Sc2Ga3Al3N8 [Pm], neutral N vacancy (next to 1 Al and 3 Sc), 32-atom cell / sX-LDA / theoretical widest band gap in the vicinity of the Fermi level 0.852 eV / theoretical electronic gap between occupied and empty levels 0.585 eV / net magnetic moment of the simulation cell (spin only) 1 μ_B / highest spin magnetic moment among all atomic sites 0.184 μ_B
beta-Sr2SiO4 [P21/c], Re substituting for Sr (17-fold site), 1 in 16 / AM05 (remark: doubtful) / theoretical widest band gap in the vicinity of the Fermi level 1.774 eV
scheelite-type strontium molybdate(VI) / WC / theoretical widest band gap in the vicinity of the Fermi level 3.762 eV / theoretical electronic gap between occupied and empty levels 3.762 eV
Ga7AlP6As2 [Cmm2] / SCAN / theoretical widest band gap in the vicinity of the Fermi level 1.681 eV / theoretical electronic gap between occupied and empty levels 1.681 eV
orthorhombic In2GaN3 [C2221], sulfur atom occupying a nitrogen lattice site (next to 1 Ga and 3 In), 1 of 12 replaced / r2SCAN+D3(BJ) / theoretical widest band gap in the vicinity of the Fermi level 0.363 eV / theoretical electronic gap between occupied and empty levels 0.000 eV
triclinic Rb4CuSi2O7 [P-1] / HSE06 / theoretical widest band gap in the vicinity of the Fermi level 3.675 eV / theoretical electronic gap between occupied and empty levels 3.675 eV / highest spin magnetic moment among all atomic sites 0.689 μ_B
Ag2HfCl6, two-dimensional (2D) nanosheet / HSE06 / theoretical widest band gap in the vicinity of the Fermi level 4.139 eV / theoretical electronic gap between occupied and empty levels 4.139 eV
Cd3ZnO4 [Pmn21] / r2SCAN+rVV10 / theoretical widest band gap in the vicinity of the Fermi level 0.219 eV / theoretical electronic gap between occupied and empty levels 0.219 eV [lab value: Cd3ZnO4 (alloy, Fm-3m): optical gap = 2.8 eV]